DFT results

We ran HISS on chalcopyrite cadmium silicon diarsenide (I-42d) (under biaxial strain of -1% in the (100) plane) and found that its atomic volume is 23.3 Å^3/atom.
We ran r2SCAN on MgCd4ZnS6 (P3m1) and found that its lowest optical phonon frequency at Γ (imaginary shown as negative) is 28.08 cm⁻¹, its lattice thermal conductivity at room temperature, averaged over x, y and z is 8.132 W/m-K, its lattice thermal conductivity perpendicular to the c axis at room temperature is 9.017 W/m-K and its mean phonon thermal conductivity κph at room temperature, excluding phonon-isotope scattering is 8.426 W/m-K.
Experimentally, Mg0.4Zn0.6O (alloy, wurtzite, P63mc) has an optical gap of 4.35 eV (film, 298 K, direct-gap plot, excitonic edge, barrier layer, optical transmittance). We ran HSE06 on ordered Mg0.4Zn0.6O (I4/mmm) ((001) in-plane biaxial strain of +3%, no out-of-plane cell relaxation) and found that its calculated energy band gap is 3.05 eV.
In experiments on Cd (P63/mmc), the volume is 21.59 Å³/atom (diffraction). We ran HSE06 on hcp elemental cadmium (P63/mmc) and found that its atomic volume is 22.6 Å^3/atom.
We ran PBEsol on InGa3As4 (Amm2) and found that its atomic volume is 24.0 Å^3/atom.
As measured, LaNbO4 (monoclinic fergusonite, C2/c) has a = 5.558, b = 11.529, c = 5.201 Å (300 K, I2/a setting, powder XRD, on the paper's own axes). As measured, unstrained LaNbO4 (monoclinic, C2/c) has a density of 5.906 g/cm³ (powder, X-ray density, XRD unit cell). We ran r2SCAN on fergusonite lanthanum orthoniobate (uniaxially strained by +0.8% along [001]) and found that its unit-cell edge length a is 7.451 angstrom, its lattice parameter b is 11.57 angstrom, its unit-cell edge length c is 5.281 angstrom, its volumetric mass density is 5.828 g/cm^3, its average nearest-neighbor distance ⟨dNN⟩ is 1.972 angstrom and its min. Nb–1NN distance is 1.853 angstrom.
We ran PBEsol on AgCo2MnN (P4/mmm) and found that its bulk modulus B0 is 187 GPa.
When Ge2Ta3Zr (Fmm2) is calculated with r2SCAN, the density of states within about 0.2 eV of the Fermi energy is 0.527 states/eV per atom, the direction-averaged Drude plasma frequency is 3.621 eV and the orientation-averaged ρλ product is 16.52 10⁻¹⁶ Ω m².
We ran HSE06 on Au2InPd (I4/mmm) (remark: doubtful: it includes the strain energy of another functional's geometry) and found that its ΔHf is -0.36 eV/atom.
When ordered Mg0.25Cd0.5Zn0.25Se (Pm) is calculated with r2SCAN, the ΔHf is -0.94 eV/atom.
When CCa2N2O (R-3m) is calculated with r2SCAN, the electron effective mass m* is 0.79 m_e.
We ran mBJ on GeMg6O8 (Fm-3m) and found that its electron effective mass m* is 0.45 m_e.
We ran PBEsol on InNi5 (Cmmm) and found that its ΔHf is -0.03 eV/atom.
When RbRhSe2 (R3m) is calculated with vdW-DF2, the electron effective mass m* is 0.38 m_e.
We ran AM05 on AlInMgO4 (R3m) (remark: doubtful: it includes the strain energy of another functional's geometry) and found that its ΔHf is -2.35 eV/atom.
When As2Na4Zn (R-3m) is calculated with PET-MAD-S 1.6 (machine-learned potential), the ΔHf is -0.56 eV/atom.
We ran PBEsol on LaCo2Ga (R-3m) and found that its lowest optical phonon frequency at Γ (imaginary shown as negative) is 79.77 cm⁻¹.
When ordered Ba0.4Sr0.4Ca0.2O (Cm) is calculated with rigid-ion Morse (force field) (remark: doubtful: the cell and its end members may not have kept one structure), the ΔE_mix vs. I4/m Sr4CaO5 and I4/m Ba4CaO5 is 13.20 meV per atom.
When FLaPbS2 (P4/nmm) (at the lattice parameters of BaLaS2F) is calculated with PBEsol, the lowest optical phonon frequency at Γ (imaginary shown as negative) is -59.20 cm⁻¹.
We ran HSE06 on LiAgAl2Te2Se2 (C2) and found that its ΔHf is -0.81 eV/atom.
When CoGaNi2 (F-43m) is calculated with SevenNet-l3i5 (machine-learned potential) (remark: without LO-TO splitting), the maximum zone-center phonon frequency (no LO-TO splitting) is 251 cm⁻¹.
When ordered Mg0.8Zn0.2O (R-3m) is calculated with TASK, the direction-averaged hole mass mh (harmonic mean) is 1.354 m_e.
When NTaZr3 (Pm-3m) is calculated with r2SCAN+SOC, the density of states within about 0.2 eV of the Fermi energy is 0.606 states/eV per atom.
We ran LAK on B6Mo2Nb3W (C2) and found that its density of states within about 0.4 eV of the Fermi energy is 0.342 states/eV per atom.